How well do first-principles methods describe CH8GaN (C2/c)?

Volume. Calculations give 9.36 Å³/atom with r²SCAN+rVV10. In the lab it is 10.07 Å³/atom (150 K, diffraction).